Computed values

## tetragonal MoRh₂Ga (I4/mmm)
DFT-PBEsol results
volume per atom: 14 A^3/atom

## monoclinic Ti₅Pt (C2/m)
PET-OMat-S (machine-learned potential) results
volume per atom: 17 A^3/atom

## orthorhombic IrGa (Pnma)
DFT-r2SCAN results
volume per atom: 15 A^3/atom
experiment: IrGa (Pm-3m): volume = 13.55 Å³/atom (diffraction)

## trigonal ZrVSnSe₆ (P3m1)
r²SCAN+rVV10 results
volume per atom: 24 A^3/atom

## orthorhombic Cr₂B₃ (Cmcm), -0.5% uniaxial strain parallel to [010]
BEEF-vdW results
volume per atom: 8 A^3/atom
experiment: unstrained Cr2B3 (Cmcm): volume = 8.10 Å³/atom (diffraction)

## hexagonal tungsten disulphide (WS₂) (P6̄m2), ε_biax = +1.5% in the (0001) plane
HSE06+D3 results
volume per atom: 19 A^3/atom
experiment: unstrained WS2 (R3m): volume = 17.74 Å³/atom (diffraction)

## ZrVS2Se2 (P-6m2)
r²SCAN+D3(BJ) results
volume per atom: 21 A^3/atom

## tetragonal Ta₂Ga (I4/mmm)
WC results
volume per atom: 17 A^3/atom

## tetragonal WRu₂Zn (P4/mmm)
PET-OMat-S (machine-learned potential) results
volume per atom: 14 A^3/atom

## orthorhombic Al₃B₄P₅As₂ (Imm2)
rMS-RPBEl results
volume per atom: 16 A^3/atom

## C2F4 (P21/c), at 6 GPa
PET-MAD-S 1.6+D3(BJ) (machine-learned potential) results
volume per atom: 10 A^3/atom

## 1T-Nb₂CS₂, P = 1 GPa
DFT (LDA) results
volume per atom: 15 A^3/atom
experiment: Nb2CS2 (P-3m1) at ambient pressure: volume = 15.82 Å³/atom (diffraction)